{"compound": "Fr2YbI4", "space_group": "#139", "method": "r2SCAN+rVV10", "mean Bader atomic volume of francium [Å^3]": 47.5, "mean Bader atomic volume of ytterbium [Å^3]": 17.4, "mean Bader atomic volume of iodine [Å^3]": 55.1}
{"compound": "BaSrTi2O6", "space_group": "#123", "method": "GW (G0W0 from r2SCAN)", "calculated minimum direct band gap [eV]": 3.68, "Z(VBM)": 0.73, "spectral weight of the quasiparticle peak at the CBM": 0.75, "calculated band-gap energy (incl. SOC) [eV]": 3.44, "calculated minimum vertical band gap in the presence of SOC [eV]": 3.68, "observed": "BaSrTi2O6 (alloy, Pm-3m): smallest direct gap = 3.96 eV (film, optical transmittance), band gap = 3.46 eV (film, optical absorption edge)"}
{"compound": "CrTa2O5N", "space_group": "#7", "method": "r2SCAN+U", "energy separation to the next valence band of the same spin [eV]": 0.00}
{"compound": "Ti2PdCu", "space_group": "#47", "method": "r2SCAN", "maximum local spin magnetic moment μ_spin within a sphere [μB]": 0.66}
{"compound": "Fr2PbPoSe", "space_group": "P21/m", "method": "r2SCAN+rVV10", "cell volume per atom [A^3/atom]": 50.9}
{"compound": "AuAlTe2", "space_group": "#1", "method": "r2SCAN+rVV10 shifted to the HSE06 gap", "refractive index n (λ → ∞)": 2.93, "optical permittivity ε_opt": 8.58, "optical constant n at 589 nm": 3.48, "long-wavelength Δn": 0.433, "birefringence at a wavelength of 589 nm": 0.781, "direct absorption edge (α = 1 μm⁻¹) [eV]": 1.94}
{"compound": "VFeIrGa", "space_group": "#216", "method": "r2SCAN", "λ_dip (reflectance) [nm]": 540, "reflectance at the dip [%]": 51}
{"compound": "Ni2IrSb", "space_group": "#123", "method": "r2SCAN", "nickel 3d density of states at the Fermi energy per eV per nickel atom": 0.64, "iridium 5d density of states at the Fermi energy per eV per iridium atom": 0.43, "antimony 5s density of states at the Fermi energy per eV per antimony atom": 0.010, "antimony 5p density of states at the Fermi energy per eV per antimony atom": 0.15}
{"compound": "InSiPo", "space_group": "R-3m", "method": "r2SCAN+rVV10", "mh* (ab plane) [m_0]": 1.1, "hole effective mass along the c axis [m_0]": 0.14}
{"compound": "Na2TlMoF6", "space_group": "#14", "method": "HSE06", "maximum absolute local magnetic moment on Mo (atomic-sphere integration) [μB]": 1.72}
{"compound": "Pb6Sb2O13", "space_group": "Imm2", "method": "r2SCAN", "cell volume per atom [A^3/atom]": 14.9}
{"compound": "La2YAu2", "space_group": "#127", "method": "r2SCAN", "remark": "metallic, and in good metals electrons carry most of the heat", "ratio of bulk to shear moduli (K/G)": 3.97, "longitudinal wave speed cL [km/s]": 3.11, "S-wave velocity VS [km/s]": 1.35, "average acoustic velocity [km/s]": 1.53, "Debye characteristic temperature [K]": 149, "lower limit of lattice thermal conductivity [W/m·K]": 0.35}
{"compound": "Ir4Au2B3", "space_group": "Amm2", "method": "r2SCAN", "calculated E_gap [eV]": 0.00}
{"compound": "Zr3Pd12In", "space_group": "#123", "method": "r2SCAN", "imaginary part of the interband dielectric function at 3 eV": 16, "imaginary part of the interband dielectric function at 5 eV": 8.2}
{"compound": "Sr3TaP3O", "space_group": "#62", "method": "r2SCAN+rVV10", "calculated minimum direct band gap [eV]": 1.63, "calculated band-gap energy (incl. SOC) [eV]": 1.60}
{"compound": "Rh2In2Ga", "space_group": "#127", "method": "r2SCAN", "reflectance (λ = 450 nm) [%]": 38, "reflectance (λ = 550 nm) [%]": 44, "reflectance (λ = 633 nm) [%]": 50, "reflectance (λ = 650 nm) [%]": 50}
{"compound": "FeCuAl2", "space_group": "#123", "method": "r2SCAN", "principal component of the electric field gradient at the aluminum site [×10²¹ V/m²]": -1.36, "EFG asymmetry parameter η at the Al site": 0.89, "magnitude of CQ(Al) [MHz]": 4.82, "frequency of the uppermost Al NQR line [MHz]": 1.30}
{"compound": "Ti3PdZn2", "space_group": "#99", "method": "r2SCAN", "magnetization [T]": 0.028, "spin polarisation at the Fermi level [%]": -4}
{"compound": "Zr2Fe3Ru", "space_group": "#194", "method": "r2SCAN", "spectral width of the hyperbolic regime [eV]": 0.00, "average interband dielectric loss factor ε″ over the 800–2500 nm band": 46}
{"compound": "ordered LaSe0.75S0.25", "space_group": "#65", "method": "r2SCAN+rVV10", "lanthanum 5d density of states at the Fermi energy per eV per lanthanum atom": 0.77, "lanthanum 4f density of states at the Fermi energy per eV per lanthanum atom": 0.19, "selenium 4p density of states at the Fermi energy per eV per selenium atom": 0.061, "sulfur 3p density of states at the Fermi energy per eV per sulfur atom": 0.051}
{"compound": "Li2SrTiS4", "space_group": "#121", "method": "HSE06", "calculated minimum direct band gap [eV]": 2.93, "calculated band-gap energy (incl. SOC) [eV]": 2.93}
{"compound": "ordered Pd3Te0.5Se0.5", "space_group": "#38", "method": "r2SCAN", "imaginary part of the interband dielectric function at 0.5 eV": 82, "imaginary part of the interband dielectric function at 0.75 eV": 46, "imaginary part of the interband dielectric function at 1 eV": 34, "imaginary part of the interband dielectric function at 1.25 eV": 25, "imaginary part of the interband dielectric function at 1.5 eV": 22, "imaginary part of the interband dielectric function at 2 eV": 16}
{"compound": "V3W3B4", "space_group": "#38", "method": "r2SCAN", "DOS at the Fermi level [per eV per atom]": 0.46}
{"compound": "VRu", "space_group": "P2/m", "method": "r2SCAN", "ρλ product along the least favorable axis [×10⁻¹⁶ Ω m²]": 28.1}
{"compound": "Cu7GaAl4", "space_group": "#2", "method": "r2SCAN", "mean Bader atomic volume of copper [Å^3]": 14.7, "mean Bader atomic volume of gallium [Å^3]": 14.6, "mean Bader atomic volume of aluminum [Å^3]": 8.7}
{"compound": "La2Rh5GaB2", "space_group": "#127", "method": "r2SCAN", "average interband dielectric loss factor ε″ over the 800–2500 nm band": 25}
{"compound": "Zr2IrPdCu2Al2", "space_group": "#115", "method": "r2SCAN", "color coordinate L*": 73, "color coordinate a*": -7, "b* value": 1, "C*ab": 7}
{"compound": "La6Pd5Pt", "space_group": "#71", "method": "r2SCAN", "DOS at the Fermi level [per eV per atom]": 0.78}
{"compound": "Nb6MoMn", "space_group": "#139", "method": "r2SCAN", "C11 [GPa]": 223, "C12 [GPa]": 135, "C13 [GPa]": 118, "C33 [GPa]": 285, "C44 [GPa]": 44.8, "C66 [GPa]": 65.6}
{"compound": "V8MoCr2", "space_group": "#12", "method": "r2SCAN", "calculated E_gap [eV]": 0.00}
{"compound": "C13H17BrO3", "space_group": "#4", "method": "r2SCAN+rVV10", "remark": "elastically unstable", "C11 [GPa]": 10.1, "C12 [GPa]": 7.7, "C13 [GPa]": 12.0, "C22 [GPa]": 17.1, "C23 [GPa]": 10.4, "C33 [GPa]": 19.9}
{"compound": "Gd3OsAl3Ge2", "space_group": "#189", "method": "r2SCAN", "imaginary part of the interband dielectric function at 0.5 eV": 12, "imaginary part of the interband dielectric function at 0.75 eV": 10, "imaginary part of the interband dielectric function at 1 eV": 13, "imaginary part of the interband dielectric function at 1.25 eV": 16, "imaginary part of the interband dielectric function at 1.5 eV": 18, "imaginary part of the interband dielectric function at 2 eV": 18}